Mg<sub>2</sub>Co<sub>2</sub>Sn (space group #127) by GGA-PBEsol (remark: without LO-TO splitting) => maximum zone-center phonon frequency (no LO-TO splitting) 279 cm⁻¹
CrMn2Pt (space group Fm-3m) by PET-OMat-S (machine-learned potential) (remark: without LO-TO splitting) => maximum zone-center phonon frequency (no LO-TO splitting) 202 cm⁻¹
scheelite-type CaMoO4 (space group I41/a), -2% biaxial strain in the (001) plane by GGA-PBEsol (remark: without LO-TO splitting) => maximum zone-center phonon frequency (no LO-TO splitting) 883 cm⁻¹; vs observed: unstrained CaMoO4 (I41/a): highest zone-centre phonon = 879 cm⁻¹ (spontaneous Raman)
CS14 (space group R-3m), at 3 GPa by r2SCAN+D3(BJ) (remark: without LO-TO splitting) => maximum zone-center phonon frequency (no LO-TO splitting) 1552 cm⁻¹
HfIrGa<sub>5</sub> (space group #123) by GGA-PBEsol (remark: without LO-TO splitting) => maximum zone-center phonon frequency (no LO-TO splitting) 250 cm⁻¹
Pt2Al3 (space group P-3m1), -2.4% uniaxial strain along [0001] by r²SCAN (remark: without LO-TO splitting) => maximum zone-center phonon frequency (no LO-TO splitting) 390 cm⁻¹
rhombohedral LaLi2RbCl6 (space group R-3) by GGA-PBEsol (remark: without LO-TO splitting) => maximum zone-center phonon frequency (no LO-TO splitting) 298 cm⁻¹
CsSrP (space group #129) by GGA-PBEsol (remark: without LO-TO splitting) => maximum zone-center phonon frequency (no LO-TO splitting) 197 cm⁻¹
SrMgZn<sub>2</sub>In<sub>2</sub> (space group #164) by PET-OMat-S (machine-learned potential) (remark: without LO-TO splitting) => maximum zone-center phonon frequency (no LO-TO splitting) 165 cm⁻¹
MgGeTe2 (space group P4/mmm) by PET-OMAD-S (machine-learned potential) (remark: without LO-TO splitting) => maximum zone-center phonon frequency (no LO-TO splitting) 189 cm⁻¹
CoAgCu<sub>2</sub> (space group #25) by EAM (force field) (remark: without LO-TO splitting) => maximum zone-center phonon frequency (no LO-TO splitting) 256 cm⁻¹
ReFeRhGe (space group #216) by GGA-PBEsol (remark: without LO-TO splitting) => maximum zone-center phonon frequency (no LO-TO splitting) 185 cm⁻¹